Computed values

rhombohedral YFeO3 (space group R-3c) / PET-OMat-S (machine-learned potential) / average volume per atom 11.7 A^3/atom [experiment: YFeO3 (Pnma): volume 11.19 Å³/atom (diffraction)]
cubic Xe (space group Im-3m), [001], [110] shear strain component = +1.2% / r2SCAN+D3(BJ) / energy relative to the unstrained structure 0.092 meV per atom / τ_shear 0.038 GPa
trigonal In2Al4N3P3 (space group P3m1), lattice parameters set to In2Al4N3As3 values / r²SCAN / calculated band gap E_g 0.00 eV
monoclinic ordered PdSe0.5S1.5 (space group P21), under biaxial strain of -0.8% in the (001) plane / r2SCAN+rVV10 / maximum first-shell bond length around selenium 2.428 Å / strain perpendicular to the (001) plane 1.505 %
monoclinic K2AgAuS2 (space group C2/m) / HSE / calculated smallest direct gap 3.368 eV / directional harmonic mean hole mass ⟨1/m_h*⟩⁻¹ 0.988 m0
cubic NbRu2In (space group Fm-3m) / RPA@r2SCAN (remark: doubtful: it includes the strain energy of another functional's geometry) / E_form -0.35 eV atom⁻¹
cubic In3GeN (space group Pm-3m), at 12 gigapascals / HSE / calculated band gap E_g 0.00 eV
rhombohedral AuRhO2 (space group R-3m) / BLYP / CBM effective mass 0.49 m0
rhombohedral Na2AgTlF6 (space group R3) / HSE (remark: doubtful) / directional harmonic mean hole mass ⟨1/m_h*⟩⁻¹ 5.420 m0
TiSnSSe3, 2D form / LDA / density of electronic states g(E) within roughly 0.2 eV on either side of the Fermi level 0.244 states/eV per atom
rhombohedral Sn4CdSe2Te3 (space group R3m) / HSE / average volume per atom 29.5 A^3/atom
tetragonal ordered InAu2Sb0.5P0.5 (space group I4/mmm) / HSE (remark: doubtful: it includes the strain energy of another functional's geometry) / E_form 0.07 eV atom⁻¹
monoclinic ordered Hf0.5Zr0.5Ag4 (space group C2/m) / HSE / average volume per atom 18.4 A^3/atom
ScAg5 (space group C2/m), +2% biaxial strain in the (010) plane / r²SCAN / average volume per atom 18.0 A^3/atom
Ru6Al4SiGe (space group C2/m), +1% uniaxial strain along [100], other dimensions held / optB88-vdW / density of electronic states g(E) within roughly 0.4 eV on either side of the Fermi level 0.570 states/eV per atom
hexagonal CsCuSe (space group P63/mmc) / r2SCANh / average volume per atom 28.5 A^3/atom
cubic NbRu2Zn (space group Fm-3m) / r²SCAN / calculated band gap E_g 0.00 eV
Ag5Zn4 (space group I4/mmm) / PET-OMat-S (machine-learned potential) / lowest optical-branch frequency at the BZ center (negative for an imaginary mode) 30.55 1/cm
Ti2FeAuCo2Al2 (space group P-4m2), +0.75% biaxial strain in the (001) plane / r²SCAN / density of electronic states g(E) within roughly 0.4 eV on either side of the Fermi level 0.432 states/eV per atom / spin polarisation near the Fermi level 11.67 % / maximum site-projected spin moment 1.469 Bohr magnetons
rhombohedral AuAlS2 (space group R3m) / LAK / calculated band gap E_g 1.74 eV
monoclinic GeCl3F3Si (space group C2/m), at 3 gigapascals / r2SCAN+rVV10+SOC / CBM effective mass 0.73 m0
anti-Ruddlesden–Popper Ca4As2O (space group I4/mmm), under biaxial strain of -1.5% in the (100) plane / GGA-PBEsol / average volume per atom 21.7 A^3/atom
rhombohedral MgZn6S6Se (space group R3m), under biaxial strain of +2% in the (0001) plane / EV93 / calculated smallest direct gap 2.299 eV
monoclinic Ti6C3S2 (space group C2/m) / MACE-MPA-0 (machine-learned potential) / average volume per atom 13.1 A^3/atom
trigonal TaPt3Se6Te2 (space group P3m1) / r2SCAN+D3(BJ) / calculated band gap E_g 0.00 eV
monoclinic Pt3TeSe3S2 (space group Cm), (010) in-plane biaxial strain of -4.5%, no out-of-plane cell relaxation / OFR2 / calculated band gap E_g 0.00 eV
rhombohedral Cd2GaBiO6 (space group R3) / GW (G₀W₀@r2SCAN) / calculated band gap E_g 1.29 eV
monoclinic SrSnN2O8 (space group C2/m) / SevenNet-l3i5 (machine-learned potential) / lowest optical-branch frequency at the BZ center (negative for an imaginary mode) -56.16 1/cm
YbLa2O4I (space group P4/mmm), +2% biaxial strain in the (001) plane / GGA-PBEsol / average volume per atom 19.3 A^3/atom
KMgBiI6 (space group P312), +1.5% biaxial strain in the (0001) plane, other dimensions held / GGA-PBEsol (remark: doubtful) / directional harmonic mean hole mass ⟨1/m_h*⟩⁻¹ 2.364 m0
trigonal Cd3Zn3Se5Te (space group P3m1), under biaxial strain of +0.8% in the (0001) plane / PET-MAD-S 1.6 (machine-learned potential) / energy relative to the unstrained structure 0.976 meV per atom / average in-plane stress (tensile positive) 0.724 GPa
triclinic C8H12S4 (space group P-1), at 1.5 gigapascals / HSE06+D3 / calculated band gap E_g 2.59 eV